Simulation summary

Within GW (G0W0@HSE06), PdPbF6 (space group R-3) (+2% biaxial strain in the (0001) plane) is found to have a computed smallest direct gap of 5.645 eV.
ScIn4GaN6 (space group C2/m, No. 12) was studied in PBEsol, where its transverse speed of sound in a polycrystal equals 3.612 km/s and its elastic Debye temperature equals 525.2 K.
Within RPA@r²SCAN, MgBePH (space group P3m1, No. 156) is found to have an energy of formation of -0.42 eV per atom.
Sr2MgSb2 (space group Cmc21) was studied in AM05, where its volume equals 33.5 Å³ per atom.
LaRhSiN (space group P4/nmm) was studied in PBEsol, where its elastic constant C33 equals 317.1 GPa, its elastic constant C44 equals 76.14 GPa, its Poisson's ratio (Hill average) equals 0.294, its longitudinal speed of sound in a polycrystal equals 5.996 km/s, its transverse speed of sound in a polycrystal equals 3.241 km/s and its elastic Debye temperature equals 426.6 K.
ordered Mg0.25Zn0.25Hg0.5S (space group I-42m, No. 121) (in the unit cell of MgCdHg2S4) was studied in HSE06, where its mean distance to the nearest neighbour equals 2.474 Å and its mean distance from the Zn site to its 4 nearest neighbours equals 2.414 Å.
Within HSE06, SrMgAl4 (space group Cmmm, No. 65) is found to have a density of states within about 0.4 eV of the Fermi level of 0.404 states/eV per atom.
SeO2 (space group Fdd2) was studied in PET-OMAD-S+D3(BJ) (machine-learned potential), where its volume equals 13.2 Å³ per atom. Experimentally, SeO2 (P42/mbc) has a volume of 14.58 Å³/atom (139 K, diffraction).
RbCdYBr5Cl (space group P1, No. 1) (+1% uniaxial strain parallel to [001]) was studied in r2SCAN, where its static permittivity equals 6.6.
Within PET-MAD-S 1.6 (machine-learned potential), AgY2ScC (space group P4/mmm) is found to have a bulk modulus of 81 GPa.
Within LDA, NbIrNiAl (space group F-43m, No. 216) is found to have a volume of 13.8 Å³ per atom.
HfTeCl2 (space group R3m, No. 160) was studied in DD-r²SCANH, where its computed band gap equals 2.16 eV.
C54 titanium disilicide (space group Fddd, No. 70) (+1.2% uniaxial strain parallel to [100]) was studied in r2SCAN, where its lowest optical phonon at the zone centre (negative if imaginary) equals 190.4 cm⁻¹.
Within r2SCAN, ordered Na0.5Li0.5AuF4 (space group C2/m, No. 12) (+3.6% (001) biaxial strain, out-of-plane dimension fixed) is found to have a computed smallest direct gap of 2.754 eV.
ZnAlBiTe (space group R3m, No. 160) was studied in OFR2, where its volume equals 29.8 Å³ per atom.
Ga2Se3 (digallium triselenide) (space group I41md, No. 109) (+2.4% biaxial strain parallel to (001)) was studied in PET-OMAD-S (machine-learned potential), where its volume equals 28.6 Å³ per atom. In experiments on unstrained Ga2Se3 (Cc), the volume is 24.56 Å³/atom (diffraction).
Within PBEsol, HfMoP (space group P-62m, No. 189) is found to have a density of states within about 0.2 eV of the Fermi level of 0.391 states/eV per atom.
ordered AgAlS1.5Se0.5 (space group C2, No. 5) was studied in MACE-MPA-0+D3(BJ) (machine-learned potential), where its bulk modulus equals 62 GPa.
Within SCAN, KLiSe (space group P4/nmm, No. 129) (1.5 GPa) is found to have a computed smallest direct gap of 3.453 eV.
Within evGW0@r²SCAN, SbF3 (antimony(III) fluoride) (space group Ama2, No. 40) is found to have a computed band gap of 7.38 eV. As measured, it has an optical gap of 4.3 eV (UV-vis-NIR absorption edge).
Mg3ZrPd4 (space group P4/mmm, No. 123) was studied in TPSS, where its density of states within about 0.2 eV of the Fermi level equals 0.549 states/eV per atom.
Ni3AuIn4 (space group Im-3m, No. 229) was studied in MACE-MPA-0 (machine-learned potential), where its lowest optical phonon at the zone centre (negative if imaginary) equals -34.05 cm⁻¹.
Mg2ScWO6 (space group C2/m) was studied in HSE12+SOC, where its volume equals 10.9 Å³ per atom.
In2Te5 (space group I4/m) was studied in LDA, where its volume equals 32.8 Å³ per atom. In experiments on In2Te5 (C2/c), the volume is 35.19 Å³/atom (diffraction).